Calculated properties

PBE+D3(BJ) predicts that a two-dimensional structure of LiOH (lithium hydroxide) has an ionization energy of 5.11 eV.
r2SCAN+D3(BJ)-ATM predicts that the (110) surface plane of chalcopyrite silver indium selenide (t_film = 8.6 Å) has an ionization energy of 5.89 eV.
hybrid DFT (HSE06) predicts that a slab model of the (100) surface of Al3P2As (t_film ≈ 8 Å, surface ∥ parent {110}_cubic, outermost As → Sb) has an ionization energy of 6.00 eV.
DFT-PBE predicts that the (11-20) surface of AgBiS2 (space group R-3m) (8.3 Å film) has an ionization energy of 5.14 eV.
Experiment gives ZnS (phase not stated) an ionisation energy of 7.5 eV. revPBE+D3 gives the (10-10) surface of wurtzite ZnS (space group P63mc) (9.7 Å film) an ionization energy of 5.86 eV.
Experiment gives CuInSe2 (I-42d) an ionisation energy of 5.65 eV (single crystal, (011) face, photoelectron spectroscopy). DFT (LDA) gives the (110) surface of chalcopyrite CuInSe2 (space group I-42d) (6.2 Å film) an ionization energy of 5.44 eV.
DFT-PBEsol predicts that a two-dimensional structure of SnSSe (remark: doubtful) has an ionization energy of 6.29 eV.
DFT-PBEsol gives a two-dimensional structure of Mg3Br5Cl an ionization energy of 7.35 eV.
Experimentally, PbS (Fm-3m) has an ionisation energy of 5 eV (photoemission threshold). DFT-PBE gives the (001) surface of galena (PbS) (space group Fm-3m) (8.8 Å film) an ionization energy of 4.49 eV.
DFT-PBE gives the (010) surface plane of InGaPAs (space group Pm, no. 6) (t_film = 10.2 Å) an ionization energy of 4.98 eV.
DFT-PBE gives the (010) surface plane of Ta2AsP (space group Imm2, no. 44) (t_film = 3.4 Å) an ionization energy of 4.80 eV.
Experimentally, SiO2 (amorphous) has an ionisation energy of 9.4 eV. r2SCAN+D4 predicts that the (110) surface plane of stishovite (silica) (space group P4_2/mnm, no. 136) (t_film = 8.9 Å) has an ionization energy of 8.09 eV.